Calculated properties

According to PBE, CsRbFe4As4 (Cmmm) (-3.6% biaxial strain in the (100) plane) has a longest distance from Cs to its first shell of neighbours of 3.727 Å and a strain normal to the (100) plane of 2.071 %.
According to r2SCAN, V7WCN5 (Amm2) has a density of states within about 0.4 eV of the Fermi level of 0.469 states/eV per atom.
At the r2SCAN level, PtPdGeSi (P21/m) shows a shortest distance from Si to its first shell of neighbours of 2.408 Å and a longest distance from Si to its first shell of neighbours of 2.588 Å.
According to PBEsol, zinc indium sulfide (ZnIn2S4) (Fd-3m) (constrained to the NiIn2S4 lattice) has a calculated smallest direct gap of 1.738 eV. Measurements on unstrained ZnIn2S4 (hexagonal, P63mc) find a band gap of 2.5 eV (powder, 300 K, UV-Vis diffuse reflectance).
According to LAK, Cr3NiBi4 (P-3m1) (constrained to the Cr3NiSb4 lattice) has a density of states within about 0.2 eV of the Fermi level of 0.340 states/eV per atom, a spin polarisation near the Fermi level of 60.52 % and a largest spin moment on one atom of 3.582 μB.
At the PET-MAD-S 1.6 (machine-learned potential) level, InGa2N2As (Imm2) shows an elastic Debye temperature of 349.4 K.
According to r²SCAN+D3(BJ), KLaHf2O6 (Fm-3m) (at 9 gigapascals) has a volume of 13 Å³/atom.
At the vdW-DF-cx level, Au2BiScO4 (P-3m1) (on the lattice of Au2BiGaO4) shows an electron effective mass of 0.41 m_e.
According to PBEsol, Sn3GeO8 (C2/m) (+1% equibiaxial strain in (001)) has a hole mass (harmonic mean over directions) of 1.448 m_e, an energy relative to the unstrained cell of 1.770 meV/atom and a mean in-plane stress, positive in tension of 2.681 GPa.
At the r²SCAN+rVV10 level, Pb2Si4CGe5 (P3m1) (at 6 gigapascals) shows a lattice constant a of 3.346 Å, a lattice constant c of 24.32 Å, a density of 6.352 g/cm³, a mean distance to the nearest neighbour of 2.334 Å, a shortest distance from Pb to its first shell of neighbours of 2.435 Å and a longest distance from Pb to its first shell of neighbours of 3.346 Å.
According to MACE-MPA-0+D3(BJ) (machine-learned potential), LuYAl2O6 (Imm2) has a volume of 10 Å³/atom.
According to PBEsol, TiTaC2 (Pmmn) (strained +3% in shear between [001] and [100]) has a lowest optical phonon at the zone centre (negative if imaginary) of 127.1 cm⁻¹.
At the LDA level, SrCuOS (Pm) (-3% [100] uniaxial strain) shows a density of states within about 0.2 eV of the Fermi level of 0.352 states/eV per atom, an energy relative to the unstrained cell of 1.982 meV/atom and a uniaxial stress, positive in tension of -1.184 GPa.
At the PBEsol level, Cs4Au6S5 (P31m) (-1.5% uniaxial strain along [11-20]) shows a lattice constant a of 10.22 Å, a lattice constant c of 5.357 Å, a density of 6.489 g/cm³, a mean distance to the nearest neighbour of 2.618 Å, a shortest distance from Cs to its first shell of neighbours of 3.471 Å and a longest distance from Cs to its first shell of neighbours of 4.437 Å. As measured, unstrained Cs4Au6S5 (P31m) has a = 10.243 Å (single crystal, single-crystal X-ray diffraction).
At the PBEsol level, SbGa2AlN4 (P-42m) shows a volume of 13 Å³/atom.
At the PBE level, LaLuSi2O7 (C2) (strained +4.5% in shear between [100] and [010]) shows a calculated smallest direct gap of 4.620 eV.
At the revPBE+D3(BJ) level, BeHgS2 (R3m) shows a formation energy of -0.5 eV/atom.
According to r2SCAN, TaW4CN4 (P-6m2) has a calculated band gap of 0.0 eV.
At the PBE level, PtNi3Ge2Si2 (Pm) shows a shortest distance from Pt to its first shell of neighbours of 2.475 Å and a longest distance from Pt to its first shell of neighbours of 2.926 Å.
At the MACE-MPA-0 (machine-learned potential) level, MnFeCoNi (Pmm2) shows a bulk modulus of 129 GPa.
At the CHGNet 0.3.0+D3(BJ) (machine-learned potential) level, CdSnMgO3 (P4mm) (at 4 gigapascals) shows a volume of 13 Å³/atom.
According to MACE-MPA-0 (machine-learned potential), TiO2-II (Pbcn) (+1.6% uniaxial strain along [001]) (remark: without LO-TO splitting) has a highest zone-center phonon of 789 cm-1. Experimentally, unstrained TiO2 (rutile, P42/mnm) has a highest zone-centre phonon of 826 cm⁻¹ (Raman-active B2g mode).
At the r2SCAN level, a sheet of PbSnSe2Te (remark: doubtful) shows a work function of 6.1 eV.
At the rSCAN level, In2Ga2P3As (R3m) (+3% uniaxial strain along [0001]) shows a calculated band gap of 0.4 eV.